Computed values

compound & space group & case & method & remark & calculated band-gap energy [eV] & experiment \\
\hline
GaAl4As4Sb & Imm2 & -0.75% biaxial strain in the (001) plane & SCAN & - & 1.2 & - \\
Sr2Cu2SiGe3 & Amm2 & - & HISS & - & 0.0 & - \\
MnLiNaS$_{2}$ & Cm, No. 8 & - & B3PW91 & - & 3.9 & - \\
C$_{6}$FI$_{2}$N$_{3}$O$_{6}$ & C2, No. 5 & at 0.5 GPa & optB88-vdW & - & 1.6 & - \\
Ga$_{2}$TeSe & Ima2, No. 46 & -1.5% biaxial strain in the (001) plane & HSE06 & - & 0.5 & GaTe0.5Se0.5 (alloy, monoclinic, C2/m): band gap 1.8 eV (nanostructure, photoluminescence) \\
Na$_{2}$FeC$_{5}$N$_{6}$H$_{4}$O$_{3}$ & Pnnm, No. 58 & -1% biaxial strain in the (001) plane & DSH & - & 6.1 & unstrained Na2FeC5N6H4O3 (Pnnm): optical gap 2.5 eV (single crystal, along c, 100 K, polarized absorption) \\
C20H17ClN2O4 & P1 & - & evGW0@PBEsol & - & 5.7 & - \\
SrAs$_{2}$Se$_{3}$S & P1, No. 1 & P1 order with 41% unlike pairs & PBEsol+D3(BJ) & - & 1.0 & - \\
BaSn2Te3 & P-3m1 & P3m1 order with 17% unlike pairs & HSE06 & - & 0.8 & - \\
corundum-type Mg4Ta2O9 & P-3c1 & - & TPSSh & - & 5.4 & - \\
NbS2 & R-3m & -1% uniaxial strain along [11-20] & HSE06+D3(BJ) & - & 0.0 & unstrained NbS2 (2H, P63/mmc): band gap 0 eV (a metal, no gap) \\
infinite-layer CuCaO$_{2}$ & - & - & PBEsol+DMFT & - & 0.0 & band gap 1.5 eV \\
CoFeSi & Pnma, No. 62 & +1.2% biaxial strain in the (010) plane & HISS & - & 0.0 & - \\
Nb$_{3}$GeO$_{6}$ & P6$_{3}$22, No. 182 & - & HSE06 & - & 0.0 & - \\
Hg2Ga2S3Te & Pm & - & HSE06 & - & 0.0 & - \\
Au2ZnSiS3Se & Cm & - & r2SCAN & - & 1.3 & - \\
Ca8Pd6CuAg & Fmm2 & -3% biaxial strain in the (100) plane & PBEsol & - & 0.0 & - \\
Zn$_{2}$Rh$_{4}$TiGe & P4/mmm, No. 123 & -2% biaxial strain in the (001) plane & PBEsol & - & 0.0 & - \\
VInCaF$_{6}$ & P312, No. 149 & - & BLYP & - & 0.0 & - \\
SnPbLi$_{2}$S$_{2}$Se$_{2}$ & C2, No. 5 & - & AM05 & - & 1.8 & - \\
CuBa$_{2}$O$_{2}$F$_{2}$ & I4/mmm, No. 139 & at 8 GPa & HSE06 & - & 0.0 & - \\
C$_{4}$H$_{6}$N$_{4}$O$_{3}$Te$_{2}$ & P-1, No. 2 & - & r2SCAN+D3(BJ) & - & 2.8 & - \\
PbBa$_{4}$SeI$_{2}$ & P2/m, No. 10 & -4.5% biaxial strain in the (001) plane & HSE12s & - & 0.0 & - \\
Ga$_{4}$InP$_{4}$Sb & Imm2, No. 44 & +1% biaxial strain in the (001) plane & HSE06 & doubtful: the cell may not be fully relaxed & 0.9 & - \\